According to vdW-DF3-opt2, rock-salt YbAs has a site-resolved spin magnetic moment of Yb of 0.00 Bohr magnetons. In the lab, it shows an ordered moment of 0.82 μB (for Yb).
At the PBEsol level, NaYbS2 (R-3m) shows a site-resolved spin magnetic moment of Yb of 0.51 Bohr magnetons.
At the PBEsol level, NaYbP<sub>2</sub>S<sub>6</sub> (P-1) shows a site-resolved spin magnetic moment of Yb of 0.54 Bohr magnetons.
According to PBE+D3, orthoferrite YbFeO3 (Pnma) has a site-resolved spin magnetic moment of Yb of 0.55 Bohr magnetons and a site-resolved spin magnetic moment of Fe of 2.49 Bohr magnetons.
According to LAK, Yb<sub>2</sub>Ti<sub>2</sub>O<sub>7</sub> (Fd-3m) has a site-resolved spin magnetic moment of Yb of 0.92 Bohr magnetons. In the lab, it shows an ordered moment of 0.87 μB (for Yb, neutron powder diffraction).
At the revPBE+D3 level, rock-salt YbP shows a site-resolved spin magnetic moment of Yb of 0.00 Bohr magnetons. Experiment gives YbP (Fm-3m) an ordered moment of 0.79 μB (for Yb).
At the r2SCAN+rVV10 level, double perovskite Ba<sub>2</sub>YbTaO<sub>6</sub> shows a site-resolved spin magnetic moment of Yb of 0.94 Bohr magnetons.
According to RPBE, YbAgGe (P-62m) has a site-resolved spin magnetic moment of Yb of 0.00 Bohr magnetons. When it is measured, the ordered moment is 1.62 μB (for Yb, neutron diffraction).
According to PBEsol, YbFe<sub>2</sub>O<sub>4</sub> (R-3m) has a site-resolved spin magnetic moment of Yb of 0.39 Bohr magnetons, a site-resolved spin magnetic moment of Fe of 3.23 Bohr magnetons and a site-resolved spin magnetic moment of O of 0.16 Bohr magnetons.